At the DFT (PBEsol) level, CaF2-type platinum dialuminide shows an average volume per atom of 17.1 Å³ per atom. In the lab, it shows a volume of 17.20 Å³/atom (diffraction).
At the rev-vdW-DF2 level, HfPtSe4 (P2/m) (-1.5% biaxial strain in the (100) plane) shows an average volume per atom of 23.3 Å³ per atom.
At the DFT-LDA level, InB3N4 (No. 12) shows an average volume per atom of 10.3 Å³ per atom.
According to MACE-MPA-0 (machine-learned potential), Pt2Si3 (No. 194) (under biaxial strain of -0.75% in the (0001) plane) has an average volume per atom of 15.9 Å³ per atom.
According to DFT (PBEsol), IrNi3Si4 (No. 9) (uniaxial strain ∥ [001]: +0.8%) has an average volume per atom of 12.5 Å³ per atom.
According to DFT (PBEsol), Nd2CuO4 (neodymium cuprate) (No. 139) (uniaxial strain ∥ [100]: +4.5%) has an average volume per atom of 13.0 Å³ per atom. Measurements on unstrained Nd2CuO4 (I4/mmm) find a volume of 13.53 Å³/atom (diffraction).
At the DFT (PBEsol) level, Y3ScCu4 (No. 229) (under biaxial strain of -1% in the (111) plane) shows an average volume per atom of 19.0 Å³ per atom.
According to DFT (PBE), Zr2NS (P4/mmm) has an average volume per atom of 15.0 Å³ per atom.
According to rev-vdW-DF2, rock-salt tin(II) selenide has an average volume per atom of 28.4 Å³ per atom. When it is measured, the volume is 27.27 Å³/atom (diffraction).
At the DFT (PBE) level, ordered In0.5Al0.5P0.5Sb0.5 (No. 156) (under biaxial strain of -1% in the (11-20) plane) shows an average volume per atom of 27.6 Å³ per atom.
According to PBE+D3(BJ), HfS2 (hafnium disulphide) (No. 194) has an average volume per atom of 21.4 Å³ per atom.
According to optB86b-vdW, Ga2AsBi (P-4m2) (at 2 GPa) has an average volume per atom of 22.0 Å³ per atom.